At the r²SCAN level, LiAlSiO4 (Imma) shows a cell volume per atom of 8.3 Å3/atom. Experiment gives LiAlSiO4 (Pna21) a volume of 11.54 Å³/atom (diffraction).
At the GGA-PBE level, silicon dioxide (I-43m) shows a cell volume per atom of 19.4 Å3/atom. Experimentally, SiO2 (P3121) has a volume of 12.58 Å³/atom (diffraction).
At the GGA-PBE level, HfTa2IrGe (P4/nmm) shows a magnetic moment per atom of 0.00 Bohr magnetons per atom.
At the r2SCAN+rVV10 level, tetragonal Heusler Rh2CoSb shows a crystal density of 11.14 g/cm³, an energy relative to the most stable decomposition products of 32 meV per atom, a cohesive energy per atom of 5.11 eV per atom and a density of states at the Fermi energy of 0.29 per eV per atom.
At the r²SCAN level, LuCuZn3Te5 (P3m1) shows a heat of formation of -0.72 eV per atom.
According to HSE, AgMn2FeSe4 (I-42m) has a calculated minimum vertical gap between the valence and conduction bands of 1.62 eV.
According to GGA-PBE, Zr2N2S (P63/mmc) has a G of 71 GPa and a Young's modulus (Y) of 186 GPa.
At the DD-r2SCANH with spin-orbit coupling level, potassium hexafluoroantimonate(V) (P-31c) shows a DD-r²SCANH Eg(min. direct) − Eg(fundamental) of 0.02 eV.
According to HSE, CsSn2BS6 (P1) has a calculated minimum vertical gap between the valence and conduction bands of 3.06 eV.
At the r²SCAN level, PrZn3As3 (P63/mmc) shows a cell volume per atom of 22.2 Å3/atom.
At the r²SCAN level, TlAg3O3 (P63/m) shows a crystal density of 8.87 g/cm³, an energy relative to the most stable decomposition products of 144 meV per atom, a cohesive energy per atom of 2.98 eV per atom and a density of states at the Fermi energy of 0.11 per eV per atom.
At the r²SCAN level, rhombohedral potassium iodate shows a magnetic moment per atom of 0.00 Bohr magnetons per atom.
According to r2SCAN+U, ZnCoF5 (C2/c) has a calculated minimum vertical gap between the valence and conduction bands of 2.18 eV.
According to r2SCAN+rVV10, caesium germanium bromide (P212121) has a cell volume per atom of 35.0 Å3/atom.
According to r2SCAN+U, Li4Fe3MoO8 (R-3m) has a heat of formation of -1.96 eV per atom.
At the r²SCAN level, magnesium silicofluoride (P312) shows a heat of formation of -3.60 eV per atom.